Formula, Space group, System, experiment, Functional, Remark, Result
MoAlOF2, P4/mmm, on the lattice of MoInOF2, -, r2SCAN, doubtful, magnetic moment 0.23 μB per atom
LaAu₂GaO₄, C2/m, -, -, HSE06, -, computed smallest direct gap 2.188 eV
HfNi₆Ge₆, P6/mmm, "biaxially strained by +1.5% in the (0001) plane, cell otherwise fixed", -, r2SCAN, -, mean distance to the nearest neighbour 2.455 Å; shortest distance from Ni to its first shell of neighbours 2.432 Å; longest distance from Ni to its first shell of neighbours 2.665 Å
SmSF, P4/nmm, -, band gap = 2.53 eV (optical absorption edge), HSE06, doubtful, computed band gap 1.05 eV
NbMnPt₄Al₂, P4/mmm, -, -, PBEsol+DMFT, not the ground state, largest lasting moment of a d shell in the paramagnet 3.635 μB; largest instantaneous moment of a d shell 3.768 μB
C₃H₆N₈, P1̄, "biaxially strained by +2% in the (001) plane, cell otherwise fixed", -, LDA, -, computed smallest direct gap 4.113 eV
NbPt₂SSe₅, Cm, -, -, PBEsol+DMFT, -, largest lasting moment of a d shell in the paramagnet 0.206 μB; largest instantaneous moment of a d shell 1.695 μB; mass enhancement of the quasiparticles 1.072
PbAg₂C₂O₆, P3̄, at the lattice parameters of CaAg₂C₂O₆, -, r²SCAN+rVV10, -, computed band gap 3.09 eV
MnNi5, P-62m, -, -, PBEsol, -, density of states within about 0.2 eV of the Fermi level 1.427 states/eV per atom; spin polarisation near the Fermi level -27.90 %; largest spin moment on one atom 2.951 μB
Re₃ZrS₄Te₄, R3m, -, -, BEEF-vdW, -, computed band gap 0.00 eV
Ti₂BiSb₃, Fmm2, -, -, MACE-MPA-0 (machine-learned potential), -, formation energy -0.32 eV per atom
Pb₃CdSnTe₅, R3m, "R3m chemical order, 7% hetero-pairs", -, PET-MAD-S 1.6 (machine-learned potential), -, volume 33.2 Å³ per atom
BiTaO₄ (bismuth tantalate), I4₁/amd, -, -, PBEsol, -, formation energy -2.15 eV per atom
FeTi₂Ga₂, P4/mbm, -, -, SevenNet-0 (machine-learned potential), without LO-TO splitting, highest zone-center phonon 296 cm⁻¹
MoTe₂ (molybdenum ditelluride), C2/m, -, -, PBEsol+DMFT, -, largest lasting moment of a d shell in the paramagnet 0.056 μB; largest instantaneous moment of a d shell 1.752 μB; mass enhancement of the quasiparticles 1.065
Sc₈TeSe₃, I4mm, -, -, mBEEF, doubtful: it includes the strain energy of another functional's geometry, formation energy -1.00 eV per atom
LaFe₂Ga, P6₃/mmc, opposite spins on successive (112̄0) layers, -, HSE06, -, computed band gap 0.00 eV
Ge₃SiC₂, Cm, pressurized to 5 GPa, -, HSE06, -, density of states within about 0.2 eV of the Fermi level 0.032 states/eV per atom
NbMn2Ga, Fm-3m, -, -, r²SCAN+SOC, -, "density of states within about 0.2 eV of the Fermi level 0.574 states/eV per atom; largest spin moment on one atom 3.425 μB; largest orbital moment on one atom, in size 0.014 μB"
CdCoC₄N₄Se₄, I4̄, -, -, MACE-MPA-0 (machine-learned potential), doubtful: it relaxed to a cell whose proportions differ from the given one's by over 8%; without LO-TO splitting, highest zone-center phonon 2139 cm⁻¹
Cd₆TiO₈, Fm3̄m, -, -, HSE06, -, computed smallest direct gap 1.631 eV; hole mass (harmonic mean over directions) 0.852 m_e
ZrWSe2Te2, P-3m1, -, -, HSE06, -, density of states within about 0.2 eV of the Fermi level 0.302 states/eV per atom
CoRh₃Sb₄S₄, R3, at the lattice parameters of CoRh₃As₄S₄, -, GW (G₀W₀@r²SCAN), -, computed smallest direct gap 1.801 eV
Sr₂ZrPdO₆, Fm3̄m, -, -, LDA, doubtful, electron effective mass 0.38 electron masses
Hg₄PbTe₅, R3̄m, at the lattice parameters of Cd₄PbTe₅, -, r2SCAN, -, density of states within about 0.2 eV of the Fermi level 0.444 states/eV per atom
SnTiO₃, R3̄c, -, -, PBEsol, doubtful: two programs disagree under PBEsol, refractive index at 193 nm 1.631; extinction coefficient at 193 nm 2.172
Zr₄RhCo, I422, -, -, PET-OMat-S (machine-learned potential), -, volume 19.3 Å³ per atom
HfZrS₂Te₂, -, sheet, -, CHGNet 0.3.0 (machine-learned potential), without LO-TO splitting, highest zone-center phonon 243 cm⁻¹
CsSrBi, P4/nmm, at 2 GPa, -, HSEsol, -, computed band gap 1.53 eV
WGeO₄, P4/mmm, pressurized to 6 GPa, -, LAK, -, density of states within about 0.2 eV of the Fermi level 0.559 states/eV per atom
YNiCu, Pmma, -1% biaxial strain in the (100) plane, -, LDA, -, "density of states within about 0.2 eV of the Fermi level 0.654 states/eV per atom; energy relative to the unstrained cell 1.092 meV/atom; mean in-plane stress, positive in tension -0.941 GPa"
V₂Co₃Pt, C2, -, -, SOGGA11, -, volume 12.7 Å³ per atom